{"compound": "ordered CoPdSi0.5Ge0.5", "space_group": "P3m1, #156", "method": "DFT-PBEsol", "lattice constant a [Å]": 4.008, "lattice constant c [Å]": 5.499, "density [g/cm³]": 9.363, "mean distance to the nearest neighbour [Å]": 2.389, "shortest distance from Si to its first shell of neighbours [Å]": 2.315, "longest distance from Si to its first shell of neighbours [Å]": 2.315}
{"compound": "Al10 Nb1 Ti2 W3", "space_group": "P4mm, #99", "system": "under biaxial strain of -1.5% in the (110) plane", "method": "DFT (LDA)", "lattice constant a [Å]": 3.805, "lattice constant c [Å]": 16.14, "density [g/cm³]": 7.176, "mean distance to the nearest neighbour [Å]": 2.662, "shortest distance from Ti to its first shell of neighbours [Å]": 2.661, "longest distance from Ti to its first shell of neighbours [Å]": 2.764}
{"compound": "scheelite lanthanum orthoniobate", "system": "under biaxial strain of +0.5% in the (001) plane", "method": "DFT-PBE", "lattice constant a [Å]": 5.459, "lattice constant c [Å]": 11.69, "density [g/cm³]": 5.641, "mean distance to the nearest neighbour [Å]": 1.985, "shortest distance from Nb to its first shell of neighbours [Å]": 1.877, "longest distance from Nb to its first shell of neighbours [Å]": 1.877, "experimental value": "unstrained LaNbO4 (monoclinic, C2/c): density 5.906 g/cm³ (powder, X-ray density, XRD unit cell)"}
{"compound": "InGa6As7", "space_group": "R3m", "system": "at 8 GPa", "method": "DFT-PBEsol", "lattice constant a [Å]": 3.916, "lattice constant c [Å]": 67.38, "density [g/cm³]": 5.889, "mean distance to the nearest neighbour [Å]": 2.384, "shortest distance from In to its first shell of neighbours [Å]": 2.491, "longest distance from In to its first shell of neighbours [Å]": 2.538}
{"compound": "ordered Ge0.125Si0.875", "space_group": "R3, #146", "system": "under biaxial strain of -4.5% in the (0001) plane", "method": "DFT-PBEsol", "lattice constant a [Å]": 8.989, "lattice constant c [Å]": 5.918, "density [g/cm³]": 3.238, "mean distance to the nearest neighbour [Å]": 2.328, "shortest distance from Ge to its first shell of neighbours [Å]": 2.361, "longest distance from Ge to its first shell of neighbours [Å]": 2.394}
{"compound": "RbNbF3", "space_group": "Pm-3m", "system": "at 16 GPa", "method": "DFT-PBE", "lattice constant a [Å]": 4.144, "density [g/cm³]": 5.491, "mean distance to the nearest neighbour [Å]": 2.244, "shortest distance from F to its first shell of neighbours [Å]": 2.072, "longest distance from F to its first shell of neighbours [Å]": 2.072, "change in volume [%]": -14.53}
{"compound": "MnP-type nickel monogermanide", "system": "under biaxial strain of -1% in the (010) plane", "method": "DFT-PBE", "lattice constant a [Å]": 5.337, "lattice constant b [Å]": 3.528, "lattice constant c [Å]": 5.780, "density [g/cm³]": 8.015, "mean distance to the nearest neighbour [Å]": 2.348, "shortest distance from Ni to its first shell of neighbours [Å]": 2.348, "experimental value": "NiGe (Pnma): a = 5.381, b = 3.428, c = 5.811 Å (on the paper's own axes)"}
{"compound": "Cu1 I2 O2 Sr2", "system": "ultrathin sheet", "method": "DFT-PBE", "lattice constant a [Å]": 4.061, "mean distance to the nearest neighbour [Å]": 2.586, "height between the outermost atoms [Å]": 6.889, "shortest distance from I to its first shell of neighbours [Å]": 3.373, "longest distance from I to its first shell of neighbours [Å]": 3.445}